Formula & Space group & experimental value & Method & Result \\
\hline
Mg2S4Sn & Cmmm & Mg2S4Sn (orthorhombic, Pnma): band gap 2.05 eV (approximate) & HSE & calculated direct band gap 2.24 eV \\
Bi2MgO9PbTi2 & P1 & - & HSE & calculated direct band gap 4.21 eV; calculated band gap with SOC 3.18 eV; mass per unit volume 7.18 g/cm3; energy above the lowest-energy combination of other phases 13 meV atom⁻¹ \\
rhombohedral perovskite AlLaO3 & - & band gap 5.6 eV (single crystal, optical measurement) & r²SCAN & calculated direct band gap 4.45 eV \\
Ti4WO11 & C2 & - & HSE & calculated direct band gap 3.94 eV; mass per unit volume 4.54 g/cm3; energy above the lowest-energy combination of other phases 22 meV atom⁻¹ \\